Calculated properties

Calculations on CsCl-type MnHg in No. 221 with revTPSS yield a volume of 17.1 Å³/atom. Experimentally, MnHg (Pm-3m) has a volume of 18.38 Å³/atom (diffraction).

With r²SCAN+rVV10, we obtain for YBeBi in Cmcm a volume of 24.4 Å³/atom.

Calculations on monoclinic O8 Sr2 Ti3 in No. 12 with HSEsol yield a volume of 12.9 Å³/atom.

Calculations on Al2Sn2O7 in C2/c with r²SCAN+rVV10 yield a volume of 12.8 Å³/atom.

Calculations on orthorhombic Ge3 Os2 in No. 60 with r2SCAN yield a volume of 15.4 Å³/atom. In experiments on it, the volume is 14.96 Å³/atom (diffraction).

With r²SCAN+rVV10, we obtain for monoclinic ordered GeTe0.5S0.5 in No. 11 a volume of 24.8 Å³/atom.

Calculations on orthorhombic perovskite praseodymium indate with r2SCAN yield a volume of 13.9 Å³/atom.

Calculations on rhombohedral P3 Rb1 Zn4 in No. 166 with HSE06 yield a volume of 21.0 Å³/atom. Experimentally, P3 Rb1 Zn4 (P4/mmm) has a volume of 20.74 Å³/atom (200 K, diffraction).

Calculations on monoclinic Mo2 S2 Sb1 in No. 11 with r2SCAN yield a volume of 19.2 Å³/atom. Experimentally, it has a volume of 18.68 Å³/atom (diffraction).

With r²SCAN+rVV10, we obtain for Cu2CdSiSe4 in I-42m a volume of 22.1 Å³/atom.

With r2SCAN, we obtain for AcIr2Sn2 in P4/nmm a volume of 22.7 Å³/atom.

With r²SCAN+rVV10, we obtain for Ba2PdO3 in Immm a volume of 17.2 Å³/atom. Experimentally, Ba2PdO3 (Immm) has a volume of 17.39 Å³/atom (diffraction).

Calculations on trigonal Pd1 Se1 Te1 in No. 156 with rev-vdW-DF2 yield a volume of 22.2 Å³/atom.

With r2SCAN, we obtain for monoclinic Ba2 Sn1 Tl3 in No. 8 a volume of 34.6 Å³/atom.

With r2SCAN, we obtain for AgCuHgSnTe4 in I-4 a volume of 32.0 Å³/atom.

With r²SCAN+rVV10, we obtain for CaPdBi2 in P4/nmm a volume of 25.7 Å³/atom.